Computed values

PBE+D3 predicts that monoclinic BaGa2Si2O8 (space group C2/c) has an ε∞ of 2.86.

AM05 gives ferroselite (FeSe2) an isotropic shear modulus of 104 GPa, a tensile modulus (isotropic) of 249 GPa, an aggregate Poisson's ratio of 0.199, a C11 of 242 GPa, a C12 of 53.2 GPa and a C13 of 100 GPa.

Measurements on SnSe (Pnma) find a bulk modulus of 31.1 GPa (alpha-SnSe, GeS type, orthorhombic Pnma, synchrotron powder XRD in DAC). vdW-DF3-opt2, Reuss's bound, as under hydrostatic pressure predicts that α-SnSe (space group Pnma) has a bulk modulus of 31 GPa.

Experiment gives V5Ge3 (I4/mcm) a formation enthalpy of -331.8 kJ/mol (tetragonal, 298 K). r2SCAN-L predicts that tetragonal V5Ge3 (space group I4/mcm) has a ΔHf of -0.34 eV/atom.

Measurements on Na2SrGeS4 (R3c) find an optical gap of 3.8 eV (at an unstated temperature, from the absorption edge). PBE0 predicts that rhombohedral Na2SrGeS4 (space group R3c) has a calculated smallest direct band-gap energy Eg,dir of 4.53 eV.

Measurements on MgI2 (P-3m1) find a cohesive energy of 174.3 kcal/mol (298 K). r2SCAN gives CdI2-type MgI2 a cohesion energy of 2.64 eV/atom.

In the lab, InPS4 (I-4) shows a = 5.6, c = 9.02 Å (structure determination). r2SCAN predicts that InPS4 (space group I-4) has a lattice constant a of 5.757 angstrom and a unit-cell edge length c of 9.043 angstrom.

Experimentally, Na2W2O7 (Cmce) has a = 7.216, b = 11.899, c = 14.716 Å (diffraction, on the paper's own axes). PBE+D3 predicts that orthorhombic Na2W2O7 (space group Cmce) (remark: D3 may have made this false) has a lattice constant a of 7.255 angstrom, a unit cell dimension b of 12.026 angstrom and a unit-cell edge length c of 14.820 angstrom.

Measurements on Ba2YCu3O7 (Pmmm) find a longitudinal speed of sound of 4.2 km/s (ceramic, 300 K), a transverse speed of sound of 2.6 km/s (ceramic, 300 K) and a Debye temperature of 371 K (calorimetric, C/T vs T^2 fit, T^2 = 0.16-36 K^2, sample with double transition, Schottky part omitted, low-temperature specific heat). BEEF-vdW gives Ba2YCu3O7 (space group Pmmm) a compressional wave velocity vp of 5.29 km/s, a transverse elastic wave velocity of 2.91 km/s and a TD of 397 K.

PBEsol gives monoclinic LiZnPO4 (space group Cc) a ΔHf of -2.19 eV/atom.

LC-ωPBE gives orthorhombic LaInO3 (structure relaxed at the r²SCAN level) a calculated band gap Eg of 9.66 eV.

HSE06 gives V2AlC MAX phase (space group P63/mmc) a C33 of 350 GPa, a C44 of 161 GPa and a C66 of 136 GPa.

r2SCAN+rVV10 gives cubic PdGa (space group P213) a compressional wave velocity vp of 4.85 km/s, a transverse elastic wave velocity of 2.43 km/s and a TD of 333 K.

r2SCANh gives rock-salt GdAs a local spin moment on Gd of 7.06 μB.

mBJ gives TeI4 (space group I41/amd) (on the r2SCAN+rVV10 structure) a calculated smallest direct band-gap energy Eg,dir of 1.89 eV.

As measured, Y2Mo4O15 (P21/c) has a = 6.811, b = 9.583, c = 10.512 Å (monoclinic, single crystal, 293 K, single-crystal X-ray diffraction, on the paper's own axes). HSE06 gives monoclinic Y2Mo4O15 (space group P21/c) a lattice constant a of 6.919 angstrom, a unit cell dimension b of 9.575 angstrom, a unit-cell edge length c of 10.637 angstrom and a lattice angle β of 104.80 °.

In the lab, LaRhO3 (Pnma) shows a volume of 12.43 Å³/atom (294 K, diffraction). PBEsol gives LaRhO3 (space group Pnma) a volume of 12.3 Å³/atom.

vdW-DF3-opt2 gives monoclinic KLuW2O8 a ΔHf of -2.73 eV/atom.

In the lab, YCrO4 (I41/amd) shows a volume of 13.17 Å³/atom (diffraction). vdW-DF3-opt2 gives tetragonal YCrO4 (space group I41/amd) a volume of 13.2 Å³/atom.

Experiment gives ZrW2O8 (P213) a C44 of 27.4 GPa (alpha, cubic, 300 K, resonant ultrasound). PBE gives cubic ZrW2O8 (space group P213) a C33 of 140 GPa, a C44 of 27.3 GPa and a C66 of 27.3 GPa.

In experiments on Ba5In4Te4S7 (Imm2), the volume is 31.43 Å³/atom (293 K, diffraction). PBE predicts that Ba5In4Te4S7 (space group Imm2) has a volume of 32.8 Å³/atom.

Experiment gives RhGa (Pm-3m) a = 3.01 Å (CsCl type). PBE0 gives B2 RhGa a lattice constant a of 2.999 angstrom.

PBEsol predicts that monoclinic Bi4O3(BO3)2 (space group P21/c) has a static dielectric constant ε0 of 34.6.

Experiment gives Ag2Nb(S2)(P2S6) (Pnma) a volume of 20.92 Å³/atom (diffraction). revTPSS gives orthorhombic Ag2Nb(S2)(P2S6) (space group Pnma) (remark: it relaxed far from the starting structure) a volume of 21.5 Å³/atom.

In experiments on MgCu2 (Fd-3m), a = 7.05 Å (cubic Laves, MgCu2 type). optB86b-vdW predicts that C15 MgCu2 has a lattice constant a of 6.998 angstrom.

As measured, Sr2CaWO6 (P21/c) has a band gap of 3.6 eV (powder, diffuse reflectance). HSEsol gives Sr2CaWO6 (space group P21/c) a calculated smallest direct band-gap energy Eg,dir of 4.75 eV.

r2SCAN gives Lu5Si3 (space group P63/mcm) a ΔHf of -0.75 eV/atom.

RPBE predicts that monoclinic K3GdF6 (space group P21/c) (remark: without LO-TO splitting) has a highest phonon wavenumber at q = 0 (without LO–TO splitting) of 418 cm-1.

In experiments on Sr (Fm-3m), a = 6.087 Å (cubic). PBE gives Sr (space group Fm-3m) a lattice constant a of 6.027 angstrom.

As measured, Ta4AlC3 (P63/mmc) has a volume of 12.64 Å³/atom (293 K, diffraction). r2SCAN+D3 gives Ta4AlC3 (space group P63/mmc) a volume of 12.6 Å³/atom.

Experiment gives CsPbI3 (Pnma) a formation enthalpy of -1.117 eV/atom (solution calorimetry in DMSO). HSE06 gives gamma-CsPbI3 (space group Pnma) a ΔHf of -1.14 eV/atom.

In the lab, Eu3Fe5O12 (Ia-3d) shows a C44 of 76.2 GPa (garnet, single crystal, 300 K). HSE06+D3 predicts that Eu3Fe5O12 garnet has a C33 of 279 GPa, a C44 of 76.2 GPa and a C66 of 76.2 GPa.